First-principles data

rock-salt SnAs by r2SCAN → V/N 23.8 A^3/atom
PtSnSe (P213) by HSE06 → calculated min. direct gap 1.032 eV
ordered Hg₀.₅Zn₀.₅Se (P3m1, no. 156), biaxially strained by +2% in the (0001) plane by r2SCAN → εzz (z normal to the (0001) plane) -1.476 %
Li₂ClF (P4/mmm, no. 123), ε_[100] = -1.5%, uniaxial by GW (G₀W₀@PBE) → calculated min. direct gap 9.693 eV
cubic CsPbBr₃, biaxially strained by +1.5% in the (001) plane by PBE → electron band mass 0.24 m_0
Li₂AgHF₂ (P3̄m1, no. 164), biaxially strained by -1.5% in the (0001) plane by PBEsol → V/N 9.7 A^3/atom
ZrMoN₂ (P3̄m1, no. 164) by HSEsol → calculated energy band gap 0.00 eV
hexagonal HfB₂, biaxially strained by +1.6% in the (0001) plane by PW91 → V/N 10.2 A^3/atom; vs lab value: unstrained HfB2 (P6/mmm): volume 9.90 Å³/atom (diffraction)